{"formula": "In₂AlAsSe₃", "sg": "Cm", "case": "(010) surface", "xc": "r2SCAN+rVV10", "semilocal EA [eV]": 4.48, "semilocal ionisation potential IP = E_vac − EV [eV]": 5.53}
{"formula": "In₅SnSb₃Te", "sg": "P1", "case": "(21̄0) surface", "xc": "r2SCAN+rVV10", "semilocal EA [eV]": 4.36, "semilocal ionisation potential IP = E_vac − EV [eV]": 4.64}
{"formula": "pyrochlore Y₂Mn₂O₇", "case": "(211) surface", "xc": "r2SCAN", "remark": "a learned potential puts a cut that couldn't be used 0.44 J/m² lower", "semilocal EA [eV]": 4.07, "semilocal ionisation potential IP = E_vac − EV [eV]": 5.87}
{"formula": "rutile tin(IV) oxide", "case": "(110) surface", "xc": "r2SCAN+rVV10", "semilocal EA [eV]": 6.76, "semilocal ionisation potential IP = E_vac − EV [eV]": 8.24, "experimental value": "SnO2 (P42/mnm): electron affinity 5 eV; SnO2 (rutile, P42/mnm): ionisation energy 8.5 eV"}
{"formula": "Cd3Te2S", "sg": "Cc", "case": "(010) surface", "xc": "r2SCAN+rVV10", "semilocal EA [eV]": 4.54, "semilocal ionisation potential IP = E_vac − EV [eV]": 5.65}
{"formula": "lithium niobate-type zinc metagermanate", "case": "(112̄0) surface", "xc": "r2SCAN+rVV10", "semilocal EA [eV]": 5.59, "semilocal ionisation potential IP = E_vac − EV [eV]": 8.11}
{"formula": "CsAgTeS3", "sg": "P213", "case": "(111) surface", "xc": "r2SCAN+rVV10", "remark": "from the mean of two faces 1.2 eV apart; about 0.7 eV more on a face of like energy", "semilocal EA [eV]": 2.85, "semilocal ionisation potential IP = E_vac − EV [eV]": 5.37}
{"formula": "AgHgSbSe₂", "sg": "P2₁/m", "case": "(101) surface", "xc": "r2SCAN+rVV10", "remark": "the crystal distorts in a learned potential", "semilocal EA [eV]": 4.03, "semilocal ionisation potential IP = E_vac − EV [eV]": 4.32}
{"formula": "HfSeS", "sg": "P3m1", "case": "(0001) surface", "xc": "r2SCAN+rVV10", "semilocal EA [eV]": 5.07, "semilocal ionisation potential IP = E_vac − EV [eV]": 6.11}
{"formula": "La₆MoO₁₂", "sg": "R3̄", "case": "(0001) surface", "xc": "r2SCAN+rVV10", "semilocal EA [eV]": 2.98, "semilocal ionisation potential IP = E_vac − EV [eV]": 5.72}
{"formula": "RbErHgTe3", "sg": "Cmcm", "case": "(010) surface", "xc": "r2SCAN+rVV10", "remark": "4f levels left out", "semilocal EA [eV]": 1.81, "semilocal ionisation potential IP = E_vac − EV [eV]": 3.01}
{"formula": "BaMg₂O₃", "sg": "Immm", "case": "(001) surface", "xc": "r2SCAN+rVV10", "remark": "from the mean of two faces 0.9 eV apart; about 0.8 eV more on a face of like energy", "semilocal EA [eV]": 0.22, "semilocal ionisation potential IP = E_vac − EV [eV]": 3.93}
{"formula": "SbOBr", "sg": "P4/nmm", "case": "(001) surface", "xc": "r2SCAN+rVV10", "semilocal EA [eV]": 4.89, "semilocal ionisation potential IP = E_vac − EV [eV]": 6.60}
{"formula": "Ba₂CdAs₂", "sg": "Cmc2₁", "case": "(130) surface", "xc": "r2SCAN+rVV10", "semilocal EA [eV]": 2.07, "semilocal ionisation potential IP = E_vac − EV [eV]": 2.95}
{"formula": "ordered Ga₀.₅Al₀.₅Sb", "sg": "P4̄m2", "case": "(100) surface", "xc": "r2SCAN+rVV10", "semilocal EA [eV]": 4.12, "semilocal ionisation potential IP = E_vac − EV [eV]": 4.86}
{"formula": "Ba₃PbBr₄F₄", "sg": "P4mm", "case": "(110) surface", "xc": "r2SCAN+rVV10", "remark": "a learned potential puts a cut that couldn't be used 0.26 J/m² lower; the crystal distorts in a learned potential", "semilocal EA [eV]": 2.42, "semilocal ionisation potential IP = E_vac − EV [eV]": 6.74}